Simulation summary

crystal  space group  case  method  result  lab value
In2Ge2O7  Fd-3m  Li substituting for Ge, 1 in 8  PBEsol  calculated max. energy gap near E_F 1.125 eV; calculated E_gap (HOMO-LUMO) 0.000 eV  undoped In2Ge2O7 (C2/m): band gap 4.43 eV
Ga₇AlSb₈  Pmm2, #25  neutral Al antisite on the Ga site (site 3 of 5), 32-atom host supercell  r2SCAN+D3(BJ)-ATM  calculated max. energy gap near E_F 0.721 eV; calculated E_gap (HOMO-LUMO) 0.721 eV  -
2H-WSe2  P63/mmc  -  HSE06  calculated max. energy gap near E_F 1.515 eV; calculated E_gap (HOMO-LUMO) 1.515 eV  band gap 1.2 eV (2H, bulk, indirect)
Rb5H3Cl2  C2/m  neutral H vacancy (6-fold site), 30-atom cell  HSE06  calculated max. energy gap near E_F 2.493 eV; calculated E_gap (HOMO-LUMO) 1.066 eV; net spin magnetisation per cell 1 μ_B; largest atomic spin magnetic moment 0.018 μ_B  -
ScAgZrSe₄  Imma, #74  Lu at the Sc position, on 1 of 4 sublattice sites  r2SCAN+SOC  calculated max. energy gap near E_F 0.470 eV; calculated E_gap (HOMO-LUMO) 0.470 eV  -
Au₃VSe₄  P4̄3m, #215  S at the Se position, on 1 of 16 sublattice sites  AM05  calculated max. energy gap near E_F 0.474 eV; calculated E_gap (HOMO-LUMO) 0.474 eV  -
Ca₄Sb₂S  I4̄2d, #122  neutral Sb-site vacancy, 28-atom host supercell  HSE06  calculated max. energy gap near E_F 1.010 eV; calculated E_gap (HOMO-LUMO) 0.000 eV  -
wurtzstannite Cu₂MnGeSe₄  -  neutral F interstitial, 32-atom host supercell  HSE06  calculated max. energy gap near E_F 1.019 eV; calculated E_gap (HOMO-LUMO) 0.000 eV; net spin magnetisation per cell 19 μ_B; largest atomic spin magnetic moment 4.458 μ_B  undoped Cu2MnGeSe4 (Pmn21): band gap 1.48 eV